Calculated properties

CdMg4O5 (I-4m2) (under +6.75% shear between [001] and [100]) was studied in r²SCAN+D4, where its calculated smallest direct gap equals 2.343 eV.
PbS2 (Pbcn) was studied in DFT-r2SCAN, where its energy of formation equals -0.36 eV/atom.
Nb3Ta2Mo2 (R-3m) was studied in PET-OMAD-S (machine-learned potential) (remark: without LO-TO splitting), where its top optical phonon equals 216 cm-1.
Pt was studied in DFT-r2SCAN, where its lattice constant a equals 3.940 Å, its density equals 21.19 g/cm³, its mean distance to the nearest neighbour equals 2.786 Å, its shortest distance from Pt to its first shell of neighbours equals 2.786 Å and its longest distance from Pt to its first shell of neighbours equals 2.786 Å. In the lab, it shows a = 3.924 Å (fcc) and a density of 21.4 g/cm³ (at STP).